Simulation summary

## PuAsN (space group Cmcm)
r2SCAN results
cell volume per atom: 18.0 Å^3/atom

## Ni6ScGe6 (space group P6/mmm)
r2SCAN results
cell volume per atom: 13.2 Å^3/atom
observed: volume = 13.41 Å³/atom (diffraction)